Computed values

## CdZnTe$_{2}$, (110) thin film, about 9 Å thick, with S for the outermost Te
HSE06@PBE results
calculated smallest valence-to-conduction band gap at the same k-point: 1.803 eV

## KSbSe2 [P2/c], (001) surface, 18.8 Å film
HSE06@PBE results
calculated smallest valence-to-conduction band gap at the same k-point: 1.859 eV

## cuprite-type Ag2O [Pn-3m], (111) surface, 8.0 Å film
vdW-DF-C09 results
calculated smallest valence-to-conduction band gap at the same k-point: 0.662 eV
observed: bulk Ag2O (Pn-3m): band gap 1.4 eV

## corundum-type indium(III) oxide(0001) [R$\bar{3}$c, rhombohedral], 9.7 Å film
DFT (PBE) results
calculated smallest valence-to-conduction band gap at the same k-point: 1.499 eV
observed: bulk In2O3 (cubic, Ia-3): band gap 2.8 eV (direct)

## α-cadmium sulphate(100) [Pmn2$_{1}$, orthorhombic], 13.1 Å film
HSE06@PBE results
calculated smallest valence-to-conduction band gap at the same k-point: 4.946 eV

## Mg4CdS5 [I-4m2]
HSE06 hybrid DFT results
calculated smallest valence-to-conduction band gap at the same k-point: 3.826 eV

## BiSbSe3 [R3m], sheet, 3 layers
DFT-LDA results
calculated smallest valence-to-conduction band gap at the same k-point: 0.254 eV

## WS2 [P63/mmc], sheet, 2 layers
rVV10 results
calculated smallest valence-to-conduction band gap at the same k-point: 1.746 eV
observed: WS2 (P63/mmc): smallest direct gap 1.97 eV (roughly, as the A exciton's energy, at an unstated temperature, by spectroscopic ellipsometry, on exfoliated multilayer flakes)